Computed values

## NaCrSe2 (space group P-3m1), at 1.5 GPa
DSH results
net magnetization: 0.75 μB per atom
experimental value: NaCrSe2 (R-3m) at ambient pressure: saturation moment per atom 0.75 μB (single crystal, in a saturating field, 2 K, SQUID magnetometry)

## Ni9AuSb2 (space group P4/mmm)
DFT-PBEsol results
net magnetization: 0.02 μB per atom